Simulation summary

NaAsS2 (C2/c), (001) surface, 13.7 Å film
functional: HSE03
computed band-gap energy: 1.68 eV
observed: bulk NaAsS2 (P21/c): band gap 2.23 eV

CsCl-type CaHg (110) (Pm$\bar{3}$m), film thickness 15.8 Å
functional: DFT (PBEsol)
E$_{surf}$: 0.66 J m⁻²

Mg$_{5}$AgSn$_{4}$ (110) (P4/mmm), film thickness 7.0 Å
functional: hybrid DFT (HSE06)
remark: doubtful
density of states within about 0.2 eV of the Fermi energy: 0.424 states/eV per atom

2H-tungsten(IV) sulfide, silicon substituting for tungsten ($\mathrm{Si_{W}}$), 1 out of 8
functional: r²SCAN+D3(BJ)
cell length a: 3.195 angstrom
lattice parameter c: 12.26 angstrom
mean distance between the dopant and its 6 nearest neighbours: 2.336 angstrom
change in average atomic volume: 0.507 %

Sc3ZrN4 (Cmmm)
functional: DFT (r2SCAN)
cell length a: 6.390 angstrom
lattice parameter b: 9.030 angstrom
lattice parameter c: 3.197 angstrom

CuC2NH2Br (P-1), sheet, 1 layer
functional: revTPSS
IP: 4.36 eV

Ta$_{2}$Nb (10$\bar{1}$0) (P$\bar{3}$m1), film thickness 16.1 Å
functional: WC
work function Φ: 4.00 eV

HfTiNb2Ge2 (I4mm)
functional: PET-OMat-S (machine-learned potential)
minimum optical phonon frequency ω$_{min}$ at the Γ point (imaginary modes negative): 89.92 1/cm

YIn$_{2}$SnSe$_{4}$ (P2/m), antimony substituting for tin ($\mathrm{Sb_{Sn}}$), 1 out of 4
functional: PET-MAD-S 1.6 (machine-learned potential)
energy of substitution: 0.41 eV

CaMg$_{14}$Zr (P$\bar{6}$m2), neutral calcium on the magnesium site ($\mathrm{Ca_{Mg}}$) (next to 2 Ca and 10 Mg), 32 atoms per supercell
functional: hybrid DFT (HSE06)
density of states within about 0.4 eV of the Fermi energy: 0.466 states/eV per atom

strontium carbonate (SrCO$_{3}$) (P2$_{1}$/m), (010) face, film thickness 5.1 Å
functional: DFT (r2SCAN)
computed band-gap energy: 4.78 eV

HfNb$_{2}$B$_{4}$ (Immm), neutral oxygen interstitial ($\mathrm{O_{i}}$), 35 atoms per supercell
functional: HISS
density of states within about 0.4 eV of the Fermi energy: 0.146 states/eV per atom

TlHgGaF$_{6}$ (P312)
functional: HISS
bulk modulus B$_{0}$: 32 GPa

LaCrS$_{3}$ (Pnma), phosphorus substituting for sulfur ($\mathrm{P_{S}}$) (next to 2 Cr), 1 out of 24
functional: DFT (r2SCAN)
energy of substitution: 2.12 eV

Li2RaGeTe2Se2 (Fmm2)
functional: PET-MAD-S 1.6 (machine-learned potential)
bulk modulus B$_{0}$: 28 GPa

Pd5Cu4 (I4/mmm)
functional: PET-OMat-S (machine-learned potential)
remark: without LO-TO splitting
maximum zone-center phonon frequency (no LO-TO splitting): 210 1/cm

HfZrTi2N4 (P4/mmm), Ge substituting for Ti, 1 in 8
functional: HSE12s
density of states within about 0.4 eV of the Fermi energy: 0.318 states/eV per atom

Pd3Te4 (C2/m), neutral Pd vacancy (8-fold site), 28-atom cell
functional: DFT (r2SCAN)
density of states within about 0.4 eV of the Fermi energy: 0.515 states/eV per atom

NiCu$_{2}$ (P$\bar{3}$m1), neutral vacant nickel site ($\mathrm{Va_{Ni}}$), 27 atoms per supercell
functional: DFT (PBEsol)
remark: doubtful
M$_{tot}$ per cell: 0.787 μB

Cu$_{2}$ZnSiSe$_{2}$Te$_{2}$ (C2), indium substituting for zinc ($\mathrm{In_{Zn}}$), with 25% indium
functional: DFT (r2SCAN)
computed HOMO-LUMO energy gap ΔE$_{HL}$: 0.000 eV

Hf$_{2}$TiVTe$_{8}$ (C2/m)
functional: r²SCAN+D3(BJ)
formation enthalpy: -0.79 eV/atom

TbScGe (I4/mmm)
functional: SevenNet-l3i5 (machine-learned potential)
formation enthalpy: -0.75 eV/atom

Te$_{2}$Se (P6$_{3}$mc), freestanding sheet, 1L
functional: DFT-LDA
hole effective mass m$_{h}$* harmonically averaged over directions: 0.727 mₑ

cubic perovskite BaFeO$_{3}$, manganese substituting for iron ($\mathrm{Mn_{Fe}}$), 1 out of 7
functional: PBEsol+DMFT
largest screened d-shell local moment in the paramagnetic phase: 3.794 μB
maximum equal-time d-shell moment: 3.939 μB

Nb$_{5}$WPtAl (Pmm2)
functional: PET-OMat-S (machine-learned potential)
average volume per atom: 17.3 A^3/atom

CuHg2AlTe4 (Pmn21)
functional: DFT (r2SCAN)
cell length a: 8.826 angstrom
lattice parameter b: 7.715 angstrom
lattice parameter c: 7.329 angstrom
density: 6.669 g/cm^3
mean nearest-neighbour (NN) spacing: 2.657 angstrom
mean Te–neighbor distance (4 nearest neighbors): 2.731 angstrom

SnSbTe3 (P21/m), sheet, 1 layer
functional: r²SCAN+rVV10
cleaving energy: 0.35 J m⁻²

UPAs (P4/nmm), (100) surface, 3.8 Å film
functional: DFT (r2SCAN)
largest local magnetic moment (spin contribution): 0.008 μB

Rh$_{4}$CuAl$_{3}$ (Pmmm)
functional: r²SCAN+SOC
density of states within about 0.4 eV of the Fermi energy: 0.387 states/eV per atom

Co$_{3}$CuAl$_{2}$ (110) (P4mm), film thickness 3.9 Å
functional: DFT (r2SCAN)
magnetization M: 0.81 μ_B/atom

Mg$_{3}$La$_{4}$Ge (110) (P4/mmm), film thickness 5.6 Å
functional: r²SCAN+SOC
density of states within about 0.2 eV of the Fermi energy: 1.081 states/eV per atom

Ru$_{2}$CoAl$_{3}$ (Fmmm)
functional: DFT (r2SCAN)
remark: doubtful
density of states within about 0.4 eV of the Fermi energy: 0.583 states/eV per atom